Computed values

Within r²SCAN, L10 NbIr is found to have a G_iso of 109 GPa, an orientation-averaged Young's modulus of 290 GPa, an isotropic Poisson's ratio of 0.325, an elastic stiffness coefficient c11 of 452 GPa, an elastic stiffness coefficient c12 of 153 GPa and an elastic stiffness coefficient c13 of 202 GPa. As measured, NbIr (P4/mmm) has a Young's modulus of 268 GPa (L1_0). hcp dysprosium (space group P63/mmc, no. 194) was studied in LDA, where its G_iso equals 26.1 GPa, its orientation-averaged Young's modulus equals 66.0 GPa, its isotropic Poisson's ratio equals 0.265, its elastic stiffness coefficient c11 equals 81.2 GPa, its elastic stiffness coefficient c12 equals 24.5 GPa and its elastic stiffness coefficient c13 equals 29.9 GPa. In experiments on it, the shear modulus is 25.4 GPa (low reliability), the Young's modulus is 63.2 GPa (hcp), the Poisson's ratio is 0.243 (hcp), the C11 is 74.7 GPa (hcp, single crystal, 298 K), the C12 is 26.16 GPa (α, hcp, single crystal, 298 K, adiabatic) and the C13 is 22.33 GPa (hexagonal, single crystal, 298 K). Within LDA, LiH (space group Fm-3m) is found to have a G_iso of 49.2 GPa, an orientation-averaged Young's modulus of 105 GPa, an isotropic Poisson's ratio of 0.0691, an elastic stiffness coefficient c11 of 102 GPa, an elastic stiffness coefficient c12 of 10.2 GPa and an elastic stiffness coefficient c13 of 10.2 GPa. In experiments on it, the shear modulus is 36.5 GPa (polycrystal, 298 K, 7Li isotope, Voigt average of single-crystal constants, ultrasound), the Young's modulus is 77.6 GPa (powder, ultrasonic pulse-echo), the Poisson's ratio is 0.08 (polycrystal, 298 K, 7Li isotope, ultrasound), the C11 is 65.31 GPa (single crystal, 298 K, natural Li isotopes, adiabatic) and the C12 is 14.93 GPa (B1, single crystal, 298 K). cubic yttria (space group Ia-3, no. 206) was studied in HSE06, where its G_iso equals 68.2 GPa, its orientation-averaged Young's modulus equals 177 GPa, its isotropic Poisson's ratio equals 0.301, its elastic stiffness coefficient c11 equals 226 GPa, its elastic stiffness coefficient c12 equals 111 GPa and its elastic stiffness coefficient c13 equals 111 GPa. Experimentally, Y2O3 (Ia-3) has a shear modulus of 65.5 GPa (cubic, polycrystal, 298 K, resonance), a Young's modulus of 175 GPa (298 K), a Poisson's ratio of 0.3, a C11 of 233 GPa (cubic, single crystal, 298 K) and a C12 of 112.4 GPa (single crystal, 295 K, Brillouin spectroscopy). BeAlSiO4(OH) (space group P21/c, no. 14) was studied in BLYP, where its G_iso equals 90.1 GPa, its orientation-averaged Young's modulus equals 223 GPa, its isotropic Poisson's ratio equals 0.236, its elastic stiffness coefficient c11 equals 257 GPa, its elastic stiffness coefficient c12 equals 73.7 GPa and its elastic stiffness coefficient c13 equals 93.0 GPa. Within PBE+D3, LiLuF4 (space group I41/a) is found to have a G_iso of 34.5 GPa, an orientation-averaged Young's modulus of 91.3 GPa, an isotropic Poisson's ratio of 0.324, an elastic stiffness coefficient c11 of 131 GPa, an elastic stiffness coefficient c12 of 55.1 GPa and an elastic stiffness coefficient c13 of 62.4 GPa. Within MS2, copper(I) hydride (space group P63mc, no. 186) is found to have a G_iso of 33.9 GPa, an orientation-averaged Young's modulus of 93.0 GPa, an isotropic Poisson's ratio of 0.372, an elastic stiffness coefficient c11 of 166 GPa, an elastic stiffness coefficient c12 of 99.2 GPa and an elastic stiffness coefficient c13 of 98.7 GPa. Within BLYP, molybdenum borocarbide (space group Cmcm, no. 63) is found to have a G_iso of 158 GPa, an orientation-averaged Young's modulus of 399 GPa, an isotropic Poisson's ratio of 0.265, an elastic stiffness coefficient c11 of 465 GPa, an elastic stiffness coefficient c12 of 191 GPa and an elastic stiffness coefficient c13 of 184 GPa. Measurements on Mo2BC (Cmcm) find a Young's modulus of 460 GPa (orthorhombic). delta-molybdenum mononitride (space group P63mc, no. 186) was studied in vdW-DF-cx, where its G_iso equals 226 GPa, its orientation-averaged Young's modulus equals 562 GPa, its isotropic Poisson's ratio equals 0.241, its elastic stiffness coefficient c11 equals 573 GPa, its elastic stiffness coefficient c12 equals 206 GPa and its elastic stiffness coefficient c13 equals 242 GPa. In experiments on MoN (P63mc), the shear modulus is 190 GPa (ultrasonic sound velocities). Within r²SCAN+D4, trippkeite (copper(II) metaarsenite) is found to have a G_iso of 17.6 GPa, an orientation-averaged Young's modulus of 46.2 GPa, an isotropic Poisson's ratio of 0.315, an elastic stiffness coefficient c11 of 42.4 GPa, an elastic stiffness coefficient c12 of 35.8 GPa and an elastic stiffness coefficient c13 of 21.8 GPa. galenobismutite (PbBi2S4) was studied in B3LYP (remark: it relaxed far from the starting structure), where its G_iso equals 11.4 GPa, its orientation-averaged Young's modulus equals 29.4 GPa, its isotropic Poisson's ratio equals 0.291, its elastic stiffness coefficient c11 equals 27.3 GPa, its elastic stiffness coefficient c12 equals 10.8 GPa and its elastic stiffness coefficient c13 equals 3.6 GPa. FeGe(OH)6 (space group P1, no. 1) was studied in r²SCAN+U, where its G_iso equals 51.7 GPa, its orientation-averaged Young's modulus equals 129 GPa and its isotropic Poisson's ratio equals 0.242. Within SCAN, CsCl-type cesium bromide (space group Pm-3m, no. 221) is found to have a G_iso of 9.71 GPa, an orientation-averaged Young's modulus of 24.3 GPa, an isotropic Poisson's ratio of 0.251, an elastic stiffness coefficient c11 of 31.7 GPa, an elastic stiffness coefficient c12 of 8.6 GPa and an elastic stiffness coefficient c13 of 8.6 GPa. When CsBr (Pm-3m) is measured, the shear modulus is 9 GPa (polycrystal, 260 K, Hill average computed from single-crystal elastic constants), the Young's modulus is 23 GPa (cubic, polycrystal, 293 K), the Poisson's ratio is 0.27 (isotropic value compiled from measured elastic data), the C11 is 30.63 GPa (CsCl type, single crystal, 298 K, adiabatic) and the C12 is 8.4 GPa (single crystal, 293 K, ultrasonic). Within vdW-DF3-opt2, rock salt silver(I) chloride (space group Fm-3m, no. 225) is found to have a G_iso of 8.04 GPa, an orientation-averaged Young's modulus of 23.0 GPa, an isotropic Poisson's ratio of 0.427, an elastic stiffness coefficient c11 of 74.4 GPa, an elastic stiffness coefficient c12 of 41.3 GPa and an elastic stiffness coefficient c13 of 41.3 GPa. Experiment gives AgCl (Fm-3m) a shear modulus of 7.1 GPa, a Young's modulus of 19.99 GPa (single crystal), a Poisson's ratio of 0.41 (cerargyrite), a C11 of 60.1 GPa (NaCl type, single crystal, 298 K) and a C12 of 36.2 GPa (single crystal, 293 K, ultrasonic). Within LAK, inverse spinel magnesium indium sulfide (space group Imma, no. 74) is found to have a G_iso of 30.7 GPa, an orientation-averaged Young's modulus of 80.9 GPa and an isotropic Poisson's ratio of 0.318. rock salt tantalum monocarbide was studied in OFR2, where its G_iso equals 222 GPa, its orientation-averaged Young's modulus equals 545 GPa, its isotropic Poisson's ratio equals 0.230, its elastic stiffness coefficient c11 equals 744 GPa, its elastic stiffness coefficient c12 equals 133 GPa and its elastic stiffness coefficient c13 equals 133 GPa. Experimentally, it has a shear modulus of 220 GPa (B1, 300 K), a Young's modulus of 537 GPa (room-temperature experiment of Brown et al. 1966), a Poisson's ratio of 0.24 (298 K), a C11 of 595 GPa (B1, single crystal, ultrasonics) and a C12 of 150 GPa (B1, single crystal, neutron data).